Calculated properties

HSE06 gives CsCuZrS3 (space group Cmcm) a calculated least direct gap of 1.52 eV and a calculated band gap with spin-orbit coupling of 1.52 eV. As measured, it has a band gap of 1.42 eV (diffuse reflectance).